Computed values

1. CsMnFeF6 in Imma: r²SCAN V/N 16.3 A^3/atom
2. Ta3C2S2 in P-6m2, spin-unpolarized: PBE V/N 16.5 A^3/atom
3. ZrPtCu in Pnma: r²SCAN V/N 16.5 A^3/atom
4. Co3Mn3W2O12 in P1: r²SCAN+U V/N 11.1 A^3/atom
5. antifluorite magnesium germanide: HSEsol V/N 21.2 A^3/atom
6. LiOH·H2O in Ama2: r²SCAN+rVV10 V/N 7.4 A^3/atom; vs measured: LiH3O2 (C2/m): volume = 7.59 Å³/atom (diffraction)
7. BaLu2F8 in C2: PBE0 V/N 17.3 A^3/atom
8. FrFeF6 in R-3: r²SCAN+U V/N 17.4 A^3/atom
9. MgCd2WO6 in C2: r²SCANh V/N 12.9 A^3/atom
10. Tm2Ag5In in R-3m, spin-unpolarized: PBE V/N 20.6 A^3/atom
11. RbAg4Cl5 in I-4: HSE06 V/N 30.6 A^3/atom
12. Ba4Sr3Co2O10 in Immm: r²SCAN V/N 16.7 A^3/atom
13. Cs2CuO3 in C2/c: r²SCAN+rVV10 V/N 23.3 A^3/atom
14. Li7Zn13 in R3, spin-unpolarized: r²SCAN V/N 13.7 A^3/atom
15. SrCuSi2O6 in P-1: r²SCAN+rVV10 V/N 13.3 A^3/atom
16. NaVF3 in P6_322: r²SCAN+U V/N 13.7 A^3/atom